First-principles data

r2SCAN+rVV10 predicts that Sn₃SrS₄ in Pm, No. 6 has a bulk modulus of 42 GPa. r2SCAN meta-GGA predicts that Mg₂Na₂O₃ in P2₁/c, No. 14 has a bulk modulus of 79 GPa. r2SCAN meta-GGA gives AlPa₃ in I4/mmm, No. 139 a bulk modulus of 99 GPa. r2SCAN+rVV10 gives Sc₅KSe₈ in C2/m, No. 12 a bulk modulus of 45 GPa. r2SCAN+rVV10 predicts that CdGaAsS in R3m has a bulk modulus of 68 GPa. r2SCAN meta-GGA predicts that Al₂GaN₃ in Cm, No. 8 has a bulk modulus of 206 GPa. r2SCAN meta-GGA gives Bi₂O₂Se in I4/mmm, No. 139 a bulk modulus of 87 GPa. r2SCAN meta-GGA gives W₁₁Ta₅ in Pm, No. 6 a bulk modulus of 283 GPa. r2SCAN meta-GGA gives Pb2SnO4 in P42/mbc a bulk modulus of 58 GPa. In experiments on Pb2SnO4 (orthorhombic ambient phase, Pbam), the bulk modulus is 36 GPa (high-pressure powder X-ray diffraction). r2SCAN+rVV10 gives TaLi₄O₅ in C2/m, No. 12 a bulk modulus of 87 GPa. DFT (PBEsol) gives Bi₂Ti₂SrO in P4/mmm, No. 123 a bulk modulus of 73 GPa. r2SCAN meta-GGA predicts that InY₃C in Pm3̄m, No. 221 has a bulk modulus of 83 GPa. r2SCAN meta-GGA gives Al₃PtLa in I4mm, No. 107 a bulk modulus of 98 GPa. r2SCAN meta-GGA predicts that Zr2SnGe3 in Pmma has a bulk modulus of 110 GPa. r2SCAN+rVV10 predicts that BiIn3Te2 in P3m1 has a bulk modulus of 27 GPa. r2SCAN meta-GGA predicts that Rb2KInF6 in Fm-3m has a bulk modulus of 38 GPa. r2SCAN meta-GGA predicts that Ti₃AlRbO₈ in Cm, No. 8 has a bulk modulus of 154 GPa. r2SCAN meta-GGA gives Sc2S in P4/nmm a bulk modulus of 79 GPa. r2SCAN meta-GGA predicts that Sn₈CoLa₄ in Pmm2, No. 25 has a bulk modulus of 55 GPa. r2SCAN meta-GGA predicts that GaMg₃ in Pm3̄m, No. 221 has a bulk modulus of 47 GPa. r2SCAN meta-GGA gives Pb₅Tl₅Na in Cm, No. 8 a bulk modulus of 33 GPa. r2SCAN+rVV10 gives GaAg₂BS₄ in I4̄, No. 82 a bulk modulus of 84 GPa. r2SCAN+rVV10 gives GaInTl₂Te₄ in I4̄2m, No. 121 a bulk modulus of 28 GPa. r2SCAN meta-GGA predicts that Ag₂MgCa₆ in Immm, No. 71 has a bulk modulus of 26 GPa.